First-principles data

| Compound | Symmetry | System | Theory | Result | experimental value |
|---|---|---|---|---|---|
| Co2AsBr | P3m1 | P = 4 GPa | rVV10 | a-axis lattice constant 3.560 Å; density ρ 6.190 g/cm3; avg. NN distance rNN 2.347 Å; mean distance between the cobalt site and the 7 closest atoms 2.460 Å | - |
| Mn2CrGaO5 | P6_3/mmc | - | PBE+U | a-axis lattice constant 3.323 Å; length of lattice vector c 23.13 Å | - |
| Co2ZrSi2 | I4/mmm | - | DFT (PBEsol) | a-axis lattice constant 3.703 Å; length of lattice vector c 9.585 Å; density ρ 6.703 g/cm3; avg. NN distance rNN 2.350 Å | - |
| Ni8In3Bi | P-6m2 | - | DFT (PBE) | a-axis lattice constant 4.353 Å; length of lattice vector c 10.63 Å; density ρ 9.737 g/cm3; avg. NN distance rNN 2.543 Å | - |
| WPF | P-6m2 | at 3 GPa | PBE+D3(BJ) | a-axis lattice constant 2.794 Å; length of lattice vector c 12.49 Å; density ρ 9.195 g/cm3; avg. NN distance rNN 2.407 Å; min. P–1NN distance 2.516 Å; maximum first-shell bond length around phosphorus 2.794 Å | - |
| VMoN2 | P-3m1 | (0001) biaxial strain, ε = -1.2% | DFT (PBEsol) | a-axis lattice constant 2.749 Å; length of lattice vector c 5.474 Å; density ρ 8.107 g/cm3; avg. NN distance rNN 2.070 Å; min. N–1NN distance 2.044 Å; maximum first-shell bond length around nitrogen 2.149 Å | - |
| GaB3N2P2 | P-6m2 | - | rev-vdW-DF2 | a-axis lattice constant 3.081 Å; length of lattice vector c 13.52 Å; density ρ 2.871 g/cm3; avg. NN distance rNN 1.779 Å | - |
| InBNSb | Cm | P = 1 GPa | PBE+D3(BJ) | a-axis lattice constant 4.430 Å; b 5.652 Å; length of lattice vector c 5.977 Å; density ρ 6.163 g/cm3; avg. NN distance rNN 1.792 Å; min. In–1NN distance 2.274 Å | - |
| L12 PdFe3 | - | ferromagnetic configuration | DFT (PBE) | a-axis lattice constant 3.727 Å; density ρ 8.784 g/cm3; avg. NN distance rNN 2.636 Å | PdFe3 (Pm-3m): a = 3.818 Å (diffraction) |
| calcite-type VBO3 | - | (0001) biaxial strain, ε = +2.4% | DFT (PBEsol) | a-axis lattice constant 4.708 Å; length of lattice vector c 14.02 Å; density ρ 4.064 g/cm3; avg. NN distance rNN 1.522 Å; min. O–1NN distance 1.394 Å; maximum first-shell bond length around oxygen 1.394 Å | unstrained VBO3 (R-3c): a = 4.573, c = 14.32 Å (diffraction) |
| Ga2AlP3 | P3m1 | -2.4% uniaxial strain along [1-100] | DFT (PBEsol) | a-axis lattice constant 3.796 Å; length of lattice vector c 9.482 Å; density ρ 3.582 g/cm3; avg. NN distance rNN 2.340 Å; min. Ga–1NN distance 2.337 Å; maximum first-shell bond length around gallium 2.360 Å | - |
| FeMnCdPb | P4mm | at 1.5 GPa | DFT (PBEsol) | a-axis lattice constant 3.382 Å; length of lattice vector c 5.976 Å; density ρ 10.46 g/cm3; avg. NN distance rNN 2.794 Å; min. Pb–1NN distance 2.818 Å; maximum first-shell bond length around lead 3.382 Å | - |
| Pb2NbTiO6 | P4/mmm | (110) biaxial strain, ε = +1.2% | DFT-LDA | a-axis lattice constant 3.955 Å; length of lattice vector c 7.997 Å; density ρ 8.648 g/cm3; avg. NN distance rNN 2.123 Å; min. Ti–1NN distance 1.977 Å; maximum first-shell bond length around titanium 1.981 Å | - |
| Pb3HfTi2O9 | P4/mmm | - | DFT (PBEsol) | a-axis lattice constant 4.003 Å; length of lattice vector c 11.89 Å; density ρ 9.064 g/cm3; avg. NN distance rNN 2.127 Å | - |
| LiFeF3 | Cmc2_1 | (001) biaxial strain, ε = +2.4% | DFT-LDA | a-axis lattice constant 2.783 Å; b 15.17 Å; length of lattice vector c 4.743 Å; density ρ 3.973 g/cm3; avg. NN distance rNN 1.924 Å; min. F–1NN distance 1.860 Å | - |
| ScNbC2 | P4/mmm | - | DFT (PBEsol) | a-axis lattice constant 3.192 Å; length of lattice vector c 4.464 Å; density ρ 5.909 g/cm3; avg. NN distance rNN 2.232 Å | - |
| CuAu-ordered InGaP2 | P-4m2 | under uniaxial strain of -0.75% in the [110] direction | DFT (PBEsol) | a-axis lattice constant 3.979 Å; length of lattice vector c 5.705 Å; density ρ 4.533 g/cm3; avg. NN distance rNN 2.414 Å; min. In–1NN distance 2.520 Å; maximum first-shell bond length around indium 2.520 Å | - |
| Ni3WO6 | R3 | - | PBE+U | a-axis lattice constant 5.140 Å; length of lattice vector c 14.03 Å | - |
| Zr2Cr6Fe11 | R-3m | - | DFT (PBE) | a-axis lattice constant 8.145 Å; length of lattice vector c 12.47 Å | - |
| anatase TiO2 | - | P = 6 GPa | DFT (PBEsol) | a-axis lattice constant 3.758 Å; length of lattice vector c 9.335 Å; density ρ 4.024 g/cm3; avg. NN distance rNN 1.915 Å; min. Ti–1NN distance 1.915 Å; maximum first-shell bond length around titanium 1.966 Å | TiO2 (anatase, I41/amd) at ambient pressure: a = 3.785, c = 9.513 Å (powder, diffraction database), density = 3.9 g/cm³ (theoretical density) |
| Cd2Zn6S7Se | P3m1 | (0001) biaxial strain, ε = +0.8% | DFT (PBEsol) | a-axis lattice constant 3.910 Å; length of lattice vector c 25.49 Å; density ρ 4.529 g/cm3; avg. NN distance rNN 2.355 Å; min. S–1NN distance 2.312 Å; maximum first-shell bond length around sulfur 2.498 Å | - |
| 2H-SiGe | - | under uniaxial strain of -1.5% in the [11-20] direction | DFT (PBE) | a-axis lattice constant 3.937 Å; length of lattice vector c 6.515 Å; density ρ 3.861 g/cm3; avg. NN distance rNN 2.404 Å; min. Si–1NN distance 2.404 Å; maximum first-shell bond length around silicon 2.432 Å | - |
| Mn2AlB2 MAB phase | - | under uniaxial strain of -1.2% in the [100] direction | DFT (PBE) | a-axis lattice constant 2.858 Å; b 11.14 Å; length of lattice vector c 2.837 Å; density ρ 5.826 g/cm3; avg. NN distance rNN 2.002 Å; min. B–1NN distance 1.739 Å | Mn2AlB2 (Cmmm): a = 2.92, b = 11.08, c = 2.89 Å (diffraction, on the paper's own axes) |
| Hf4AlN3 | P63/mmc | - | DFT (PBE) | a-axis lattice constant 3.196 Å; length of lattice vector c 24.82 Å; density ρ 11.84 g/cm3; avg. NN distance rNN 2.334 Å; min. Al–1NN distance 2.948 Å; maximum first-shell bond length around aluminum 3.196 Å | - |
| TmNi4P2 | P4_2/mnm | - | DFT (PBE) | a-axis lattice constant 7.043 Å; length of lattice vector c 3.590 Å | - |
| W2Mo2Se7Te | P3m1 | (0001) biaxial strain, ε = -3% | PBE+D3(BJ) | a-axis lattice constant 3.206 Å; length of lattice vector c 26.10 Å; density ρ 8.864 g/cm3; avg. NN distance rNN 2.532 Å; min. Mo–1NN distance 2.505 Å; maximum first-shell bond length around molybdenum 2.691 Å | - |
| MgHgSe2 | Pm | - | DFT (PBEsol) | a-axis lattice constant 5.997 Å; b 4.299 Å; length of lattice vector c 12.80 Å; density ρ 5.778 g/cm3; avg. NN distance rNN 2.592 Å; lattice parameter β (conventional cell) 90.01 degrees | - |
| InGaAl2N4 | Cm | under uniaxial strain of +3% in the [001] direction | DFT (PBE) | a-axis lattice constant 12.04 Å; b 3.221 Å; length of lattice vector c 11.65 Å; density ρ 4.947 g/cm3; avg. NN distance rNN 1.948 Å; min. Ga–1NN distance 1.926 Å | - |
| cubic LaAlO3 | Pm-3m | under uniaxial strain of -4.5% in the [111] direction | DFT (PBEsol) | a-axis lattice constant 3.750 Å; density ρ 6.749 g/cm3; avg. NN distance rNN 2.021 Å; min. Al–1NN distance 1.875 Å; maximum first-shell bond length around aluminum 1.875 Å; strain averaged over the two transverse directions 0.988 % | unstrained LaAlO3 (cubic perovskite, Pm-3m): a = 3.791 Å; unstrained LaAlO3 (pseudocubic perovskite, R-3c): density = 6.51 g/cm³ (single crystal, 298 K) |
| Zr4CAs4 | I4/mmm | - | DFT (PBEsol) | a-axis lattice constant 4.639 Å; length of lattice vector c 21.56 Å; density ρ 4.843 g/cm3; avg. NN distance rNN 2.505 Å; min. As–1NN distance 2.591 Å; maximum first-shell bond length around arsenic 2.832 Å | - |
| Hf5VC4 | P-3m1 | - | DFT (PBEsol) | a-axis lattice constant 3.205 Å; length of lattice vector c 15.80 Å; density ρ 11.72 g/cm3; avg. NN distance rNN 2.194 Å | - |
| ScNbO4 | P-4m2 | P = 4 GPa | DFT (PBE) | a-axis lattice constant 3.497 Å; length of lattice vector c 5.198 Å; density ρ 5.273 g/cm3; avg. NN distance rNN 2.011 Å; min. Nb–1NN distance 1.973 Å; maximum first-shell bond length around niobium 1.973 Å | - |